{"compound": "Ga2Ca2GeO7", "space_group": "Cmm2", "method": "HSE06", "calculated direct gap E_g^dir [eV]": 4.68}
{"compound": "lanthanum(III) molybdate", "space_group": "C2/c", "lab value": "band gap 3.6 eV (crystalline La2Mo3O12 with isolated MoO4 tetrahedra, powder, diffuse reflectance), density 4.77 g/cm³ (given as specific gravity)", "method": "HSE06", "calculated direct gap E_g^dir [eV]": 5.26, "calculated band gap with SOC [eV]": 5.26, "volumetric mass density [g/cc]": 4.82, "decomposition energy (negative if stable) [meV/atom]": 21}
{"compound": "AsS2", "space_group": "P2_1", "method": "HSE06", "calculated direct gap E_g^dir [eV]": 2.06}
{"compound": "Mg3CuO4", "space_group": "Pm-3m", "method": "HSE06", "calculated direct gap E_g^dir [eV]": 2.00, "volumetric mass density [g/cc]": 4.46, "decomposition energy (negative if stable) [meV/atom]": 56}